[HSE06] Pt2AgGa [P4/mmm] (remark: without LO-TO splitting): maximum zone-center phonon frequency (no LO-TO splitting) = 227 cm^-1
[PBEsol] CaTlInBrCl3 [Cm]: average electronic part of the relative permittivity = 3.915, orientationally averaged refractive index in the long-wavelength limit = 1.979
[r²SCAN] Zn₄SSe₂Te [#160]: lattice parameter along the a axis = 4.041 angstrom, c-axis lattice parameter = 39.58 angstrom, density ρ = 5.154 g/cm³, mean nearest-neighbour (NN) spacing = 2.432 angstrom
[LDA] Ga₂Al₂P₃Sb [#35]: harmonic mean of the directional hole effective masses = 0.209 m₀, isotropic shear modulus μ (Hill approximation) = 45.91 GPa, polycrystalline Young's modulus (Hill) = 115.2 GPa, max. Γ phonon freq. (computed cell) = 417.9 cm^-1, ν_VRH = 0.255, empirically predicted hardness HV = 6.933 GPa
[rev-vdW-DF2] Hf₂TiNbN [#123]: average DOS within approximately ±0.2 eV of the Fermi level = 0.659 states/eV per atom
[PBEsol] Ta₅Au [#65] (remark: without LO-TO splitting): maximum zone-center phonon frequency (no LO-TO splitting) = 184 cm^-1
[HISS] In₂AlAs₃ [#156], using the In₂AlSb₃ cell parameters: theoretical electronic band gap = 0.00 eV
[r²SCAN] Mo2N [P-31m]: density ρ = 9.350 g/cm³, mean nearest-neighbour (NN) spacing = 2.068 angstrom, lattice parameter along the a axis = 5.135 angstrom, c-axis lattice parameter = 4.804 angstrom, ⟨dNN⟩ (Mo site, 3-fold coordination) = 2.090 angstrom [measured: Mo2N (fcc, Fm-3m): density = 9.46 g/cm³]
[PBEsol+D3] MgZnSeS [Cc]: formation energy per atom = -1.07 eV atom⁻¹
[PBEsol] SrAlB₂O₆ [#148], using the SrInB₂O₆ cell parameters (remark: without LO-TO splitting): maximum zone-center phonon frequency (no LO-TO splitting) = 1204 cm^-1
[SevenNet-0 (machine-learned potential)] YInF₆ [#225]: formation energy per atom = -3.28 eV atom⁻¹
[r²SCAN+rVV10] Cd₃ZnSe₂Te₂ [#38]: harmonic mean of the directional hole effective masses = 0.214 m₀
[PBEsol] Al₂CTe [#122]: c13 = 77.85 GPa, c33 = 121.9 GPa, c44 = 79.56 GPa, ν_VRH = 0.266, isotropic aggregate VP = 6.149 km s⁻¹, transverse wave speed cT in a polycrystalline solid = 3.474 km s⁻¹
[GFN1-xTB (tight binding)] Si₂GeSn [#42], +1.5% uniaxial deformation along [001], cell otherwise fixed: strain energy per atom = 1.693 meV/atom, uniaxial stress (tension positive) = 1.391 GPa
[r²SCAN] Cd₃MgSeTe₃ [#160] (remark: doubtful): orientation-averaged phonon thermal conductivity at 300 K = 3.963 W/m-K, in-plane (⊥ c) lattice thermal conductivity at 300 K = 4.351 W/m-K, lattice thermal conductivity parallel to c (300 K) = 3.187 W/m-K, direction-averaged lattice contribution to the thermal conductivity at 300 K with every element isotopically pure = 4.026 W/m-K
[HSE06] Zn6SSe5 [P3m1]: theoretical electronic band gap = 2.50 eV
[HSE06] Sc₂SeTe [#166]: V/N = 22.6 Å^3/atom
[HSE06+D3] LaBrI₂ [#63], +3% biaxial (010) strain at constant perpendicular cell length: softest optical mode frequency at q = 0 (negative if unstable) = 41.81 cm^-1
[PET-OMat-S (machine-learned potential)] CuS (cupric sulfide) [#186]: V/N = 17.6 Å^3/atom [measured: CuS (P63/mmc): volume = 17.04 Å³/atom (diffraction)]
[PBEsol] TiTaW₆ [#38]: average DOS within approximately ±0.2 eV of the Fermi level = 0.571 states/eV per atom
[HISS] h-BN [P63/mmc], +4.5% shear strain between [11-20] and [1-100]: theoretical direct band gap = 6.614 eV [measured: BN (hexagonal (layered), P63/mmc): smallest direct gap = 6.42 eV (film, 300 K, photocurrent excitation spectroscopy)]
[r²SCAN] KNaCu₂Se₂ [#164], biaxial ε∥ = -3%, (0001) plane: strain energy per atom = 20.89 meV/atom, mean in-plane normal stress in the tension-positive convention = -5.425 GPa
[Stillinger-Weber (force field)] HgZn₄Se₃Te₂ [#44]: V/N = 26.0 Å^3/atom
[r²SCAN] Co₄GeSi [#123] (remark: doubtful): formation energy per atom = 0.11 eV atom⁻¹